Simulation summary

SrCu2O2 (space group I4_1/amd), +1.5% equibiaxial strain in (001), other strain components zero; hybrid DFT (HSE06); calculated smallest direct gap: 3.329 eV; vs experiment: unstrained SrCu2O2 (I41/amd): band gap 3.34 eV (polycrystal, spectroscopic ellipsometry)
YRh2NiB (space group P4/mmm), uniaxial strain ε = -2% along [100]; DFT (PBEsol) (remark: without LO-TO splitting); highest zone-center phonon: 610 cm⁻¹
AlN (aluminum nitride) (space group P4_2/mnm), pressure: 3 GPa; DFT (PBEsol); lowest optical phonon at the zone centre (negative if imaginary): 136.7 cm⁻¹; mean lattice thermal conductivity at 300 K: 223.3 W/(m K); lattice thermal conductivity across the c axis at 300 K: 192.6 W/(m K); lattice thermal conductivity along the c axis at 300 K: 284.7 W/(m K); mean lattice thermal conductivity at 300 K with a single isotope of each element: 223.5 W/(m K); vs experiment: AlN (P63mc) at ambient pressure: thermal conductivity 180 W/(m K) (ceramic, sintered), thermal conductivity 180 W/(m K) (substrate ceramic)
MnGaGe (space group P4/nmm), +0.75% [110]/[001] shear strain; DFT (PBEsol); density of states within about 0.2 eV of the Fermi level: 0.644 states/eV per atom; spin polarisation near the Fermi level: -55.06 %; largest spin moment on one atom: 1.771 μB; energy relative to the unstrained cell: 0.208 meV/atom; shear stress: 0.615 GPa; vs experiment: unstrained MnGaGe (Cu2Sb type, P4/nmm): ordered moment 1.66 μB (for Mn, M(I) site)
YMo2B6 (space group P6/mmm); optB86b-vdW; formation energy: -0.45 eV per atom
Hf3ZrGe4Sb4 (space group I4mm); DFT (r2SCAN); lowest optical phonon at the zone centre (negative if imaginary): 87.63 cm⁻¹
CaSc2O4 (calcium scandate) (space group Fd-3m); MACE-MPA-0+D3(BJ) (machine-learned potential); bulk modulus: 130 GPa
LaBr2Cl (space group Cmcm); hybrid DFT (HSE06); electron effective mass: 2.11 electron masses
HgSnAsSb (space group R3m); DFT (r2SCAN); density: 6.718 g/cm³; mean distance to the nearest neighbour: 2.678 Å; lattice constant a: 4.486 Å; lattice constant c: 21.95 Å; mean distance from the Hg site to its 4 nearest neighbours: 2.733 Å
LaZn4In (space group Cmmm); DFT (PBEsol); formation energy: -0.32 eV per atom
ordered SnSe0.8Te0.2 (space group R-3m); DFT (PBEsol); lowest optical phonon at the zone centre (negative if imaginary): 30.68 cm⁻¹
PbBi2TiO6 (space group R3); DFT (PBEsol); elastic constant C13: 61.19 GPa; elastic constant C33: 69.09 GPa; elastic constant C44: 21.38 GPa; Poisson's ratio (Hill average): 0.414; longitudinal speed of sound in a polycrystal: 3.486 km/s; transverse speed of sound in a polycrystal: 1.337 km/s